SnSi₂O₆ (C2, No. 5), ε_[001] = +1%, uniaxial by MACE-MPA-0 (machine-learned potential) => atomic volume 15.0 A^3/atom
GaAl₃N₄ (P4̄3m, No. 215), (001) biaxial strain, ε = -2% by PET-OMAD-S (machine-learned potential) => atomic volume 10.5 A^3/atom
CdS (F-43m), on the lattice of CdSe by r²SCAN => K0 33 GPa [experiment: unstrained CdS (greenockite, P63mc): bulk modulus 60.7 GPa (single crystal, 298 K, adiabatic, constant electric field)]
MgZn₄O₅ (C2/m, No. 12), (001) biaxial strain, ε = -0.5% by r²SCAN => d_max from Zn to its first coordination shell 2.152 Å, strain perpendicular to the (001) plane 0.489 %
sinoite (disilicon dinitride oxide), (010) biaxial strain, ε = -3.6% by PBEsol (remark: without LO-TO splitting) => highest optical phonon frequency at Γ 1094 cm⁻¹
ScIn₂AlN₄ (P4mm, No. 99), ε_[110] = +0.8%, uniaxial by PBE => hole conductivity effective mass (directional harmonic mean) 0.680 m_0, E_strain 0.452 meV/atom, uniaxial stress (+ tensile, − compressive) 1.619 GPa
tetragonal SiS2 (I-42d), +1.5% biaxial strain in the (001) plane by PBE+D3(BJ) (remark: without LO-TO splitting) => highest optical phonon frequency at Γ 549 cm⁻¹ [experiment: unstrained SiS2 (bulk chain structure of edge-sharing tetrahedra, Ibam): highest zone-centre phonon 630 cm⁻¹ (Raman)]
YSi₂TaO₈ (I4̄m2, No. 119) by PBEsol (remark: doubtful: it includes the strain energy of another functional's geometry) => formation energy from the elements -3.00 eV atom⁻¹
Pt₂Ni₂SiGe₃ (Pm, No. 6), ε_[010] = +3.6%, uniaxial by PBE => electronic density of states near the Fermi level (within about 0.2 eV) 0.345 states/eV per atom, E_strain 6.051 meV/atom, uniaxial stress (+ tensile, − compressive) 3.513 GPa
SnGe (I2₁2₁2₁, No. 24), (001) biaxial strain, ε = -0.8% by GFN1-xTB (tight binding) => E_strain 0.805 meV/atom, average of the two in-plane principal stresses (tension taken as positive) -0.630 GPa
MnGeO₄ (Cmmm, No. 65), at the lattice parameters of MnSnO₄ by LDA+U => magnetic moment 0.50 μB/atom
Mo3Mn3Sn2 (Pm) by LDA => electronic density of states near the Fermi level (within about 0.2 eV) 0.848 states/eV per atom
Ba₂YBiO₆ (P4/mmm, No. 123), P4/mmm chemical order, 33% hetero-pairs by LDA (remark: doubtful: it includes the strain energy of another functional's geometry) => relative energy E_rel (reference: Fm3̄m ordering) 100.6 meV/atom
L12 Ni₃Fe, ε_[001] = +0.5%, uniaxial by LDA => magnetic moment 1.14 μB/atom [experiment: unstrained Fe0.25Ni0.75 (Pm-3m): saturation moment per atom 1.22 μB (single crystal, 300 K, atomically ordered, volume magnetization)]
Ge₃HfF₁₀ (Pmmm, No. 47) by BLYP => CBM effective mass 0.56 m_0
GeSb₂Se₄ (I4̄m2, No. 119), 0.5 GPa by PBEsol => unit cell dimension a 5.634 Å, length of lattice vector c 11.10 Å, crystallographic density Dx 5.957 g/cm^3, average nearest-neighbor distance ⟨dNN⟩ 2.782 Å, minimum first-shell distance around Ge 2.734 Å, d_max from Ge to its first coordination shell 2.817 Å
Ga₅AlN₆ (Cm, No. 8) by PBE => CBM effective mass 0.18 m_0
BiCl₃ (bismuth(III) chloride), two-dimensional (2D) nanosheet by LDA => ionization energy 7.79 eV
TaNbSe₅ (Amm2, No. 38) by PBEsol => unit cell dimension a 4.959 Å, b-axis length 5.103 Å, length of lattice vector c 15.26 Å, crystallographic density Dx 5.751 g/cm^3, average nearest-neighbor distance ⟨dNN⟩ 2.491 Å, minimum first-shell distance around Se 2.453 Å
Pb₂HfTiO₆ (Amm2, No. 38) by PBEsol (remark: without LO-TO splitting) => highest optical phonon frequency at Γ 792 cm⁻¹
AlB₃N₄ (Imm2, No. 44), 1.5 GPa by PBE+D3(BJ) => atomic volume 9.8 A^3/atom
In₂PAs (Ima2, No. 46) by PBEsol => atomic volume 26.8 A^3/atom
La₂TiInO₆ (P4/mmm, No. 123) by PBEsol (remark: doubtful) => electronic density of states near the Fermi level (within about 0.2 eV) 0.435 states/eV per atom
WMoSe₄, two-dimensional (2D) nanosheet by r²SCAN => electron affinity 3.89 eV
GeSb₂S₂Te₂ (R3m, No. 160), (0001) biaxial strain, ε = +3% by rVV10 => unit cell dimension a 4.264 Å, length of lattice vector c 38.73 Å, crystallographic density Dx 5.191 g/cm^3, average nearest-neighbor distance ⟨dNN⟩ 2.898 Å, minimum first-shell distance around Sb 2.942 Å, d_max from Sb to its first coordination shell 3.055 Å
MnFe₄Co₂ (Fmm2, No. 42) by PBE => unit cell dimension a 2.817 Å, b-axis length 4.026 Å, length of lattice vector c 28.11 Å, crystallographic density Dx 8.257 g/cm^3, average nearest-neighbor distance ⟨dNN⟩ 2.447 Å, minimum first-shell distance around Fe 2.437 Å
In₆Se₇ (P2₁/m, No. 11), -2.25% biaxial (100) strain at constant perpendicular cell length by PET-MAD-S 1.6 (machine-learned potential) => E_strain 7.934 meV/atom, average of the two in-plane principal stresses (tension taken as positive) -2.266 GPa
HfSiTe (hafnium silicon telluride), two-dimensional (2D) nanosheet, under an in-plane biaxial strain of +0.5% by SevenNet-0 (machine-learned potential) => lowest zone-centre optic mode frequency (negative when imaginary) 41.59 cm⁻¹
TiSnSe4 (P2/m), -2% biaxial strain in the (100) plane by r2SCAN+D3(BJ) => unit cell dimension a 6.195 Å, b-axis length 3.608 Å, length of lattice vector c 6.420 Å, crystallographic density Dx 5.583 g/cm^3, average nearest-neighbor distance ⟨dNN⟩ 2.588 Å, minimum first-shell distance around Sn 2.666 Å
HfGeO₄ (hafnium germanate) (P4̄2₁m, No. 113) by PBEsol => CBM effective mass 0.38 m_0
ScGaAl₂N₄ (Cm, No. 8), 5 GPa by PBE => hole conductivity effective mass (directional harmonic mean) 2.043 m_0
beta-Mg3As2 (P-3m1) by PBEsol => calculated minimum direct energy gap 0.910 eV [experiment: Mg3As2 (cubic, Ia-3): band gap 2.6 eV]